Crystal & Symmetry & Case & Theory & Result & measured \\
\hline
MgSiO3 & C2/m & - & rigid-ion Morse (force field) & modulus of rigidity (Hill average) 81.22 GPa; modulus of elasticity (Hill average) 205.3 GPa; polycrystalline Poisson's ratio ν (Hill average) 0.264; isotropic aggregate VP 8.779 km/s; aggregate shear-wave velocity VS 4.973 km/s; Debye temperature from elastic constants 760.4 K & MgSiO3 (Pbca): Poisson's ratio 0.215 (295 K, Voigt-Reuss-Hill average of measured elastic constants); MgSiO3 (Pnma): longitudinal speed of sound 11.03 km/s (isotropic average of Brillouin elastic constants); MgSiO3 (enstatite, Pbca): Debye temperature 731 K (from elastic constants, from room-temperature mean sound velocity); MgSiO3 (perovskite, Pnma): shear modulus 184 GPa (isotropic aggregate value), transverse speed of sound 6.53 km/s (298 K); MgSiO3 (phase not stated): Young's modulus 90 GPa (ceramic) \\
TiBaF6 & Fm-3m, no. 225 & - & vdW-DF-cx & modulus of rigidity (Hill average) 15.44 GPa; modulus of elasticity (Hill average) 41.91 GPa; c11 126.2 GPa; c12 10.44 GPa; c44 3.51 GPa & - \\
Au2S & Pn-3m, no. 224 & P = 1 GPa & DFT-PBEsol & modulus of rigidity (Hill average) 2.42 GPa; modulus of elasticity (Hill average) 7.18 GPa; c11 89.62 GPa; c12 85.62 GPa; c44 2.74 GPa & - \\
HfAl2MgO6 & R3, no. 146 & - & SevenNet-l3i5 (machine-learned potential) & modulus of rigidity (Hill average) 94.52 GPa; modulus of elasticity (Hill average) 241.2 GPa; c11 345.8 GPa; c12 152.7 GPa; c13 93.97 GPa; c33 267.7 GPa & - \\
Pt2NiSc3 & P-3m1, no. 164 & - & PET-OMAD-S (machine-learned potential) & modulus of rigidity (Hill average) 44.01 GPa; modulus of elasticity (Hill average) 118.5 GPa; highest phonon frequency at q = 0 for the cell used in the calculation 247.5 cm^-1; energy relative to the composition-weighted average of ScNi and ScPt in their Pm-3m forms -14.35 meV atom⁻¹; polycrystalline Poisson's ratio ν (Hill average) 0.346; isotropic aggregate VP 4.392 km/s & - \\
Pb2Si5C & Cmm2 & - & PET-OMat-S (machine-learned potential) & modulus of rigidity (Hill average) 21.90 GPa; modulus of elasticity (Hill average) 59.12 GPa; polycrystalline Poisson's ratio ν (Hill average) 0.350; isotropic aggregate VP 4.209 km/s; aggregate shear-wave velocity VS 2.022 km/s; Debye temperature from elastic constants 241.7 K & - \\
Pd3YMg2 & P4/mmm, no. 123 & - & PET-MAD-S 1.6 (machine-learned potential) & modulus of rigidity (Hill average) 31.01 GPa; modulus of elasticity (Hill average) 82.71 GPa; c11 105.3 GPa; c12 63.30 GPa; c13 72.33 GPa; c33 124.9 GPa & - \\
Cu2SiTe3 & Cmc21, no. 36 & - & DFT-PBEsol & modulus of rigidity (Hill average) 27.21 GPa; modulus of elasticity (Hill average) 71.11 GPa; polycrystalline Poisson's ratio ν (Hill average) 0.307; isotropic aggregate VP 4.076 km/s; aggregate shear-wave velocity VS 2.153 km/s & - \\
InAg2Zr & P4mm, no. 99 & - & PET-OMAD-S (machine-learned potential) & modulus of rigidity (Hill average) 30.44 GPa; modulus of elasticity (Hill average) 82.96 GPa; c11 121.5 GPa; c12 84.11 GPa; c13 94.95 GPa; c33 117.3 GPa & - \\
Tl3La3S3Te2Se & Cm, no. 8 & - & PET-OMat-S (machine-learned potential) & modulus of rigidity (Hill average) 14.82 GPa; modulus of elasticity (Hill average) 37.69 GPa; highest phonon frequency at q = 0 for the cell used in the calculation 216.1 cm^-1; energy relative to the composition-weighted average of LaTlSSe and LaTlSTe in their R3m forms 1.104 meV atom⁻¹; polycrystalline Poisson's ratio ν (Hill average) 0.272; isotropic aggregate VP 2.792 km/s & - \\
Ge8SSe3Te4 & R-3m, no. 166 & - & PET-MAD-S 1.6 (machine-learned potential) & modulus of rigidity (Hill average) 36.74 GPa; modulus of elasticity (Hill average) 90.20 GPa; c11 102.4 GPa; c12 26.98 GPa; c13 38.28 GPa; c33 85.04 GPa & - \\
Zn2SrO3 & Immm, no. 71 & - & MACE-MPA-0 (machine-learned potential) & modulus of rigidity (Hill average) 56.25 GPa; modulus of elasticity (Hill average) 145.8 GPa; polycrystalline Poisson's ratio ν (Hill average) 0.296; isotropic aggregate VP 5.816 km/s; aggregate shear-wave velocity VS 3.132 km/s; Debye temperature from elastic constants 444.4 K & - \\
rhombohedral AlBiO3 & R3c, no. 161 & - & PET-OMAD-S (machine-learned potential) & modulus of rigidity (Hill average) 74.88 GPa; modulus of elasticity (Hill average) 190.0 GPa; c11 296.6 GPa; c12 118.9 GPa; c13 49.33 GPa; c33 230.7 GPa & - \\
K4SeTe & R-3m & - & PET-OMat-S (machine-learned potential) & modulus of rigidity (Hill average) 7.27 GPa; modulus of elasticity (Hill average) 18.64 GPa; c11 23.57 GPa; c12 9.47 GPa; c13 9.67 GPa; c33 23.78 GPa & - \\
AlWCo2 & P4/mmm, no. 123 & - & PET-OMAD-S (machine-learned potential) & modulus of rigidity (Hill average) 127.0 GPa; modulus of elasticity (Hill average) 320.9 GPa; c11 431.1 GPa; c12 116.1 GPa; c13 161.2 GPa; c33 307.6 GPa & - \\
TaLaSbO & P4/nmm, no. 129 & - & MACE-MPA-0 (machine-learned potential) & modulus of rigidity (Hill average) 47.12 GPa; modulus of elasticity (Hill average) 122.9 GPa; c11 180.7 GPa; c12 116.0 GPa; c13 79.24 GPa; c33 103.0 GPa & - \\